Calculated properties

Task: estimate the r2SCAN+D4 result for HfTe (P4/nmm).
Answer: intraband plasma frequency maximised over crystal directions 2.78 eV, resistivity–mean free path product 27.5 10⁻¹⁶ Ω m², product of bulk resistivity and mean free path along the most favourable axis 23.4 10⁻¹⁶ Ω m² and (ρλ)_max (worst axis) 41.9 10⁻¹⁶ Ω m²

Task: estimate the r2SCAN+rVV10 result for Sr16CoCuSi30 (Pmm2).
Answer: highest magnetic moment on any atom 1.09 μ_B, net magnetization 0.00 T, magnitude of the spin polarisation P at the Fermi energy 0.00 % and FM stabilisation energy against the most favourable competing order -17 meV per magnetic atom

Q: What does DFT (r2SCAN) give for MgSi (P2$_1$/m)?
A: The ΔE$_f$ is -0.03 eV per atom.

Task: estimate the r2SCAN+rVV10 result for MoO$_5$V (P4/n).
Answer: highest magnetic moment on any atom 0.62 μ_B, net magnetization 0.00 T and FM stabilisation energy against the most favourable competing order -20 meV per magnetic atom
In the lab, it shows an ordered moment of 0.41 μB (for V, 2 K, neutron powder diffraction).

Q: What does DFT (r2SCAN) give for Ca3Cd(O2)4 (R-3)?
A: The ΔE$_f$ is -1.74 eV per atom.

Q: What does r2SCAN+rVV10 give for SF4 (Fdd2)?
A: The ΔE$_f$ is -1.76 eV per atom.

Q: What does DFT (r2SCAN) give for NZr (P6$_3$/mmc) (spin-orbit: if heavy)?
A: The lowest principal value of ρ$_e$-ph at 300 K from r2SCAN with any correction for spin-orbit interaction is 24.50 uOhm cm, the resistivity anisotropy ρ$_{max}$/ρ$_{min}$ (r2SCAN, with any spin-orbit correction) is 3.61, the phonon-limited resistivity at 77 K from the Ziman formula (r2SCAN, including any spin-orbit correction) is 4.43 uOhm cm, the r2SCAN phonon-limited temperature coefficient of resistivity α at 300 K with any correction for spin-orbit coupling is 0.427 % per K, the electron Drude lifetime τ$_D$ at T = 300 K from r2SCAN, with spin–orbit correction if any is 4.8 fs and the unscreened free-carrier plasma energy (r2SCAN meta-GGA, any SOC correction included) is 4.66 eV.

Q: What does DFT (r2SCAN) give for Co$_2$FeGa (Fm-3m)?
A: The ΔE$_f$ is -0.25 eV per atom.
Measurements on it find a formation enthalpy of -103 kJ/mol (give or take 0.027, at 298 K, by direct synthesis calorimetry).

Task: estimate the r2SCAN+U, with HSE06's ε∞ result for Na14Cu7Ti5Sn2O28 (P-1).
Answer: highest zone-centre vibrational frequency including the LO shift 677 cm-1 and static birefringence 2.78

Q: What does r2SCAN+rVV10 give for ordered In$_{0.25}$Ga$_{0.75}$Se (Pnma)?
A: The cell volume per atom is 25.5 Å3/atom.

Q: What does strained cells' levels (r2SCAN, without spin-orbit coupling) give for LiHf2Co2CuSn2 (R3m) (temperature: 300, bands: hse06, carriers: holes, doping: 19)?
A: The deformation potential constant for holes is 1.1 eV.

Q: What does PBE0 give for BLuO$_3$ (P6$_3$/m)?
A: The static dielectric constant κ is 7.7.